fluorite calcium fluoride, started as fluorite / DFT-PBEsol / bulk elastic modulus 87 GPa [measured: bulk modulus 84.5 GPa (adiabatic)]
α-Zr2N2S / DFT-r2SCAN (remark: doubtful: two programs disagree under PBEsol) / volume per atom 14.6 Å³ per atom [measured: volume 14.43 Å³/atom (diffraction)]
AgLaO2 in R-3m / optPBE-vdW / volume per atom 19.8 Å³ per atom
hexagonal Ca1 Ga1 Ni2 in P6_3/mmc / PET-OMat-S (machine-learned potential) / volume per atom 17.9 Å³ per atom
cubic Ag1 Mg2 Ni1 in Fm-3m / BLYP / formation energy -0.23 eV atom⁻¹
tetragonal Cu1 Gd1 O1 Se1 in P4/nmm, +1.5% uniaxial strain along [100] / MACE-MPA-0 (machine-learned potential) / volume per atom 17.3 Å³ per atom
Al2SSe2 in Cc, -2% biaxial strain in the (010) plane / DFT-r2SCAN / cell parameter a 11.42 angstrom / length of lattice vector b 6.722 angstrom / c lattice constant 7.214 angstrom / mass density 3.421 g cm⁻³ / mean distance to the closest neighbouring atom 2.274 angstrom / distance from selenium to the closest atom in its first coordination shell 2.408 angstrom
tetragonal Ag2 S4 Ti1 Zn1 in I-4 / DFT-r2SCAN / calculated direct band gap 1.728 eV
hexagonal N6 Nb5 V1 in P-62m / DFT-PBEsol / bulk elastic modulus 340 GPa
rhombohedral Cu1 S3 Sn1 in R-3 / r2SCAN+D3(BJ) / formation energy -0.34 eV atom⁻¹
trigonal C5 Mo2 Nb1 W2 in P3m1 / SCAN / formation energy -0.15 eV atom⁻¹
CdSiGeO5 in C2/c / DFT-r2SCAN / static relative permittivity 11.3
K2BaMgP2 in P-4m2 / DFT-HSE06 / calculated VBM–CBM gap 1.14 eV
rhombohedral Cs1 Mg1 N3 O6 in R3 / DFT-r2SCAN (remark: doubtful) / electron effective mass 4.15 m₀
Ti2Ge5C7 in R3m, +1.2% biaxial strain in the (0001) plane / DFT-PBEsol / volume per atom 12.4 Å³ per atom
tetragonal Al2 Cu1 Nb1 in P4/mmm / OFR2 / density of states within about 0.2 eV of the Fermi energy 0.269 states/eV per atom / mean Fermi velocity ⟨v_F⟩ 5.849 10⁵ m/s